Computed values

## fergusonite YTaO4 [No. 15], Sc_Ta, 1 in 4
PBEsol results
calculated largest gap near E_F: 3.830 eV
calculated ε(lowest unoccupied) − ε(highest occupied): 0.066 eV
measured: undoped YTaO4 (C2/c): optical gap 5.0 eV (single crystal, absorption edge from Tauc plots of polarized transmittance)

## VBiO3 [Pnma], (100) surface, 8.4 Å film
r²SCAN results
conduction band minimum below the vacuum level: 3.61 eV